DFT results

Formula & Space group & Case & Theory & Remark & Result & observed \\
\hline
Cu$_{2}$Fe$_{2}$O$_{5}$S$_{2}$Sr$_{3}$ & I4/mmm & -2% biaxial strain parallel to (001) & SevenNet-l3i5 (machine-learned potential) & - & energy relative to the unstrained structure 7.205 meV atom⁻¹; average in-plane stress (tensile positive) -3.959 GPa & - \\
Al$_{4}$CO$_{4}$ & Cmc2$_{1}$ & +2% biaxial strain parallel to (001) & PET-OMat-S (machine-learned potential) & - & energy relative to the unstrained structure 7.179 meV atom⁻¹; average in-plane stress (tensile positive) 4.465 GPa & - \\
KHgN3O6 & R3 & - & PBEsol & - & formation enthalpy -0.59 eV per atom & - \\
Co$_{6}$MoNb & P4/mmm & - & PBEsol & - & theoretical density 9.777 g/cc; average nearest-neighbor distance 2.510 Å; lattice constant a 3.583 Å; length of lattice vector c 7.179 Å; mean Co-site bond distance (CN = 8) 2.521 Å & - \\
Fe$_{5}$Ge & P-3m1 & at the lattice parameters of Fe$_{5}$Sn & PBEsol & - & average nearest-neighbor distance 2.496 Å; mean Ge-site bond distance (CN = 14) 2.706 Å & - \\
Pb2SeTe & Fd-3m & - & HSE12 & - & calculated band gap 1.16 eV & PbSe0.5Te0.5 (alloy, Fm-3m): band gap = 0.3 eV (300 K, optical gap) \\
TaPd & P4/nmm & +3% biaxial strain in the (001) plane & r2SCAN & - & out-of-plane strain ε$_{⊥}$ for the (001) orientation -3.056 % & - \\
FeNi$_{4}$Zn$_{3}$ & P4/mmm & - & r2SCAN-L & - & mean density of states in a window of roughly ±0.2 eV centred on E$_{F}$ 0.540 states/eV per atom; spin polarization around the Fermi energy -38.53 %; maximum local spin moment 2.837 μ_B & - \\
ordered SrS$_{0.5}$Te$_{0.5}$ & P4/nmm & - & r2SCAN & - & calculated band gap 2.60 eV & - \\
BaBrCaP & R-3m & - & PBEsol & - & electron effective mass 0.67 m_0 & - \\
BiNa$_{2}$S$_{2}$ScSe$_{2}$ & P2/m & - & r2SCAN & doubtful & electron effective mass 0.80 m_0 & - \\
CoMnPtTi & Pmmm & - & PBEsol & - & lowest q = 0 optical phonon frequency ν$_{opt}$ (minus sign if imaginary) 131.5 cm^-1 & - \\
Ga$_{3}$Y & Pm-3m & -3% (001) biaxial strain, out-of-plane dimension fixed & PBEsol & doubtful & mean magnitude of the group velocity on the Fermi surface 7.203 10⁵ m/s & - \\
Al$_{8}$Pd & I4/mmm & - & PBEsol & - & volume per atom 15.7 Å3/atom & - \\
InO$_{6}$Sc$_{2}$Ti & R3 & - & PBEsol & - & magnetization M 0.10 μB/atom & - \\
BiCo$_{3}$O$_{8}$ & R-3m & at 20 GPa & PBEsol & - & optical reflectance for 589 nm light 38.24 %; n at 589 nm 3.670; imaginary part of the refractive index at 589 nm 1.401; n at 193 nm 1.276; imaginary part of the refractive index at 193 nm 1.262 & - \\